{"compound": "tetragonal TiMo₃Co₈", "space_group": "P-4m2", "method": "GGA-PBEsol", "crystallographic density D_x [g/cc]": 9.605, "mean NN distance [Å]": 2.427, "a [Å]": 4.623, "length of lattice vector c [Å]": 6.529, "mean distance d_avg of the 16 nearest atoms from the Mo site [Å]": 2.737}
{"compound": "hexagonal InS", "space_group": "P6₃/mmc", "expt.": "InS (Pnnm): density 5.18 g/cm³", "method": "PBE+D3(BJ)", "crystallographic density D_x [g/cc]": 4.621, "mean NN distance [Å]": 2.533, "a [Å]": 3.881, "length of lattice vector c [Å]": 16.18, "mean distance d_avg of the 3 nearest atoms from the S site [Å]": 2.533}
{"compound": "hexagonal close-packed Ta", "expt.": "Ta (Im-3m): density 16.654 g/cm³ (given as specific gravity)", "method": "r²SCAN", "crystallographic density D_x [g/cc]": 16.21, "mean NN distance [Å]": 2.890, "a [Å]": 2.890, "length of lattice vector c [Å]": 5.125, "mean distance d_avg of the 12 nearest atoms from the Ta site [Å]": 2.974}
{"compound": "trigonal Fe₂N", "space_group": "P-31m", "expt.": "a = 4.787, c = 4.42 Å (diffraction); Fe2N (phase not stated): density 7.08 g/cm³ (X-ray density)", "method": "GGA-PBEsol", "crystallographic density D_x [g/cc]": 7.646, "mean NN distance [Å]": 1.894, "a [Å]": 4.689, "length of lattice vector c [Å]": 4.300, "mean distance d_avg of the 3 nearest atoms from the Fe site [Å]": 1.897}
{"compound": "cubic BiSb", "space_group": "F-43m", "expt.": "BiSb (R-3m): density 8.392 g/cm³ (284.15 K, specific gravity of Bi-Sb alloy)", "method": "GGA-PBEsol", "crystallographic density D_x [g/cc]": 6.367, "mean NN distance [Å]": 3.037, "a [Å]": 7.014, "shortest interatomic distance involving Bi [Å]": 3.037}
{"compound": "cubic CsMnF3", "space_group": "Pm-3m", "expt.": "a = 4.331 Å (cubic perovskite, metastable high-pressure phase)", "method": "GGA-PBEsol", "crystallographic density D_x [g/cc]": 5.169, "mean NN distance [Å]": 2.320, "a [Å]": 4.285, "mean distance d_avg of the 12 nearest atoms from the Cs site [Å]": 3.030}
{"compound": "fcc Cu", "system": "+0.8% equibiaxial strain in (001)", "expt.": "unstrained Cu (cubic, Fm-3m): density 8.96 g/cm³ (298 K)", "method": "GGA-PBE", "crystallographic density D_x [g/cc]": 8.708, "mean NN distance [Å]": 2.570, "shortest Cu–X distance (X in the first shell) [Å]": 2.570, "maximum first-shell bond length around copper [Å]": 2.595}
{"compound": "orthorhombic Au₂S₃", "space_group": "Fdd2", "expt.": "Au2S3 (amorphous): density 8.75 g/cm³", "method": "GGA-PBEsol", "crystallographic density D_x [g/cc]": 8.084, "mean NN distance [Å]": 2.346, "a [Å]": 11.44, "cell parameter along the b axis [Å]": 14.12, "length of lattice vector c [Å]": 4.984, "average S-site bond length (first coordination sphere) [Å]": 2.368}
{"compound": "rhombohedral AuBiSSe", "space_group": "R3m", "method": "PBE+D3(BJ)", "remark": "doubtful", "crystallographic density D_x [g/cc]": 7.959, "a [Å]": 4.214, "length of lattice vector c [Å]": 21.04}
{"compound": "tetragonal Ag₄TiS₄", "space_group": "I-42m", "method": "GGA-PBEsol", "crystallographic density D_x [g/cc]": 5.345, "mean NN distance [Å]": 2.400, "a [Å]": 5.905, "length of lattice vector c [Å]": 10.83, "mean distance d_avg of the 4 nearest atoms from the Ag site [Å]": 2.507}
{"compound": "monoclinic WAl₃N₄", "space_group": "P2/m", "method": "GGA-PBE", "crystallographic density D_x [g/cc]": 7.228, "mean NN distance [Å]": 2.048, "a [Å]": 5.081, "cell parameter along the b axis [Å]": 2.824, "length of lattice vector c [Å]": 5.136, "β (conventional cell) [degrees]": 90.10}
{"compound": "antiperovskite Sr3SnO", "space_group": "Pm-3m", "system": "-3% uniaxial strain along [110]", "expt.": "unstrained Sr3SnO (perovskite type, Pm-3m): density 4.78 g/cm³", "method": "GGA-PBE", "crystallographic density D_x [g/cc]": 4.843, "mean NN distance [Å]": 2.766, "shortest Sr–X distance (X in the first shell) [Å]": 2.556, "maximum first-shell bond length around strontium [Å]": 2.610, "mean transverse strain ε_trans [%]": 0.567}
{"compound": "Na2Pt", "space_group": "P63/mmc", "method": "GGA-PBEsol", "remark": "doubtful", "crystallographic density D_x [g/cc]": 6.486}
{"compound": "pyrite-type ZnSe₂", "expt.": "a = 6.293 Å", "method": "GGA-PBEsol", "crystallographic density D_x [g/cc]": 6.125, "mean NN distance [Å]": 2.457, "a [Å]": 6.233, "mean distance d_avg of the 6 nearest atoms from the Zn site [Å]": 2.617}
{"compound": "Pt4AgPdSn2", "space_group": "R3m", "method": "GGA-PBEsol", "crystallographic density D_x [g/cc]": 15.58, "mean NN distance [Å]": 2.739, "a [Å]": 4.521, "length of lattice vector c [Å]": 22.26, "average Pt-site bond length (first coordination sphere) [Å]": 2.879}
{"compound": "monoclinic HfSiO₄", "space_group": "P2", "expt.": "HfSiO4 (phase not stated): density 6.97 g/cm³", "method": "GGA-PBEsol", "crystallographic density D_x [g/cc]": 4.844, "mean NN distance [Å]": 1.713, "a [Å]": 5.854, "cell parameter along the b axis [Å]": 5.578, "length of lattice vector c [Å]": 8.676, "β (conventional cell) [degrees]": 100.9}
{"compound": "LiNbO3-type ZnGeO3", "space_group": "R3c", "method": "GGA-PBE", "crystallographic density D_x [g/cc]": 6.202, "mean NN distance [Å]": 1.920, "a [Å]": 5.096, "length of lattice vector c [Å]": 13.28, "mean distance d_avg of the 6 nearest atoms from the Ge site [Å]": 1.946}
{"compound": "monoclinic MgGeO₂", "space_group": "Pm", "method": "rev-vdW-DF2", "crystallographic density D_x [g/cc]": 3.674, "mean NN distance [Å]": 1.914, "a [Å]": 5.373, "cell parameter along the b axis [Å]": 3.183, "length of lattice vector c [Å]": 6.822, "β (conventional cell) [degrees]": 92.19}
{"compound": "tetragonal Sr₂TiNbO₆", "space_group": "P4/mmm", "method": "GGA-PBEsol", "crystallographic density D_x [g/cc]": 5.501, "mean NN distance [Å]": 2.124, "a [Å]": 3.963, "length of lattice vector c [Å]": 7.919, "mean distance d_avg of the 6 nearest atoms from the Ti site [Å]": 1.977}
{"compound": "trigonal PbZnNCl", "space_group": "P3m1", "method": "PBE+D3(BJ)", "crystallographic density D_x [g/cc]": 5.919, "mean NN distance [Å]": 2.126, "a [Å]": 3.583, "length of lattice vector c [Å]": 8.125, "mean distance d_avg of the 3 nearest atoms from the Pb site [Å]": 2.345}
{"compound": "D022 TiAl₃", "expt.": "density 3.3 g/cm³, a = 3.849 Å (tetragonal)", "method": "GGA-PBEsol", "crystallographic density D_x [g/cc]": 3.432, "mean NN distance [Å]": 2.699, "a [Å]": 3.817, "length of lattice vector c [Å]": 8.553, "mean distance d_avg of the 12 nearest atoms from the Ti site [Å]": 2.811}
{"compound": "hexagonal CdSnSe₂", "space_group": "P-6m2", "method": "r2SCAN+rVV10", "crystallographic density D_x [g/cc]": 4.760, "mean NN distance [Å]": 2.662, "a [Å]": 4.203, "length of lattice vector c [Å]": 17.75, "average Se-site bond length (first coordination sphere) [Å]": 2.700}
{"compound": "HfZrGe2O8", "space_group": "I-4m2", "method": "GGA-PBEsol", "crystallographic density D_x [g/cc]": 6.440, "mean NN distance [Å]": 1.812, "a [Å]": 6.690, "length of lattice vector c [Å]": 6.257, "mean distance d_avg of the 4 nearest atoms from the Ge site [Å]": 1.751}
{"compound": "RhNiAl2", "space_group": "P4/mmm", "method": "GGA-PBE", "crystallographic density D_x [g/cc]": 6.962, "mean NN distance [Å]": 2.539, "a [Å]": 2.960, "length of lattice vector c [Å]": 5.870, "mean distance d_avg of the 8 nearest atoms from the Ni site [Å]": 2.522}
{"compound": "Sc2In3GaN6", "space_group": "Cm", "method": "GGA-PBE", "crystallographic density D_x [g/cc]": 6.731, "mean NN distance [Å]": 2.223, "a [Å]": 16.79, "cell parameter along the b axis [Å]": 3.228, "length of lattice vector c [Å]": 5.660, "β (conventional cell) [degrees]": 108.9}
{"compound": "trigonal MnPt₂Co₉", "space_group": "P-3m1", "method": "GGA-PBEsol", "crystallographic density D_x [g/cc]": 11.88, "mean NN distance [Å]": 2.494, "a [Å]": 5.047, "length of lattice vector c [Å]": 6.181, "mean distance d_avg of the 12 nearest atoms from the Co site [Å]": 2.524}
{"compound": "rhombohedral InGaSbAs", "space_group": "R3m", "method": "GGA-PBEsol", "crystallographic density D_x [g/cc]": 5.542, "mean NN distance [Å]": 2.590, "a [Å]": 4.336, "length of lattice vector c [Å]": 84.20, "mean distance d_avg of the 4 nearest atoms from the As site [Å]": 2.593}
{"compound": "MgSnP2", "space_group": "Ima2", "method": "GGA-PBE", "crystallographic density D_x [g/cc]": 3.860, "mean NN distance [Å]": 2.621, "a [Å]": 5.247, "cell parameter along the b axis [Å]": 8.627, "length of lattice vector c [Å]": 7.792, "average P-site bond length (first coordination sphere) [Å]": 2.998}
{"compound": "Ba4Sb3", "space_group": "I-43d", "method": "r²SCAN", "crystallographic density D_x [g/cc]": 5.218, "mean NN distance [Å]": 3.524, "a [Å]": 10.52, "mean distance d_avg of the 8 nearest atoms from the Sb site [Å]": 3.644}
{"compound": "hexagonal Ta₂NbC₃", "space_group": "P-6m2", "system": "under uniaxial strain of -1% in the [0001] direction", "method": "r²SCAN", "crystallographic density D_x [g/cc]": 10.40, "mean transverse strain ε_trans [%]": 0.237}
{"compound": "tetragonal LiCu₆Cd", "space_group": "P4/mmm", "method": "GGA-PBEsol", "crystallographic density D_x [g/cc]": 8.443, "a [Å]": 3.685, "mean distance d_avg of the 12 nearest atoms from the Cu site [Å]": 2.592}
{"compound": "tetragonal Sn₂AlTaO₆", "space_group": "P4/mmm", "method": "GGA-PBE", "crystallographic density D_x [g/cc]": 7.285, "mean NN distance [Å]": 2.084, "a [Å]": 3.963, "length of lattice vector c [Å]": 7.859, "mean distance d_avg of the 6 nearest atoms from the Al site [Å]": 1.961}